Task: estimate the anisotropic Eliashberg theory in PBEsol result for CdIn3 [Pm-3m].
Answer: critical temperature within the anisotropic Migdal–Eliashberg formalism 2.6 K

Task: estimate the r2SCAN, of the electrons alone result for LiCdVO4 [Cmcm].
Answer: optical refractive index 1.954 and optical birefringence 0.072

Q: What does r²SCAN give for LiF3 [R-3c]?
A: The formation enthalpy is -1.30 eV/atom.

Task: estimate the r²SCAN result for Th2Ag [I4/mcm].
Answer: crystallographic density Dx 11.30 g/cm³, energy relative to competing phases 16 meV atom⁻¹, energy of cohesion 4.98 eV/atom and DOS(EF) 1.24 per eV per atom

Task: estimate the r²SCAN result for Mg3Al2O6 [C2/m].
Answer: formation enthalpy -3.05 eV/atom

Q: What does DD-r2SCANH with spin-orbit coupling give for Li7NbO4F4 [Fmm2]?
A: The excess of the smallest direct bandgap over the fundamental bandgap at the DD-r2SCANH level is 0.24 eV.

Task: estimate the HSE result for AgBiSCl2 [Cmcm].
Answer: atomic volume 24.8 Å³ per atom
Measurements on it find a volume of 24.02 Å³/atom (diffraction).

Q: What does r²SCAN give for cubic perovskite AgMgF3?
A: The crystallographic density Dx is 5.25 g/cm³, the energy relative to competing phases is 15 meV atom⁻¹ and the energy of cohesion is 4.20 eV/atom.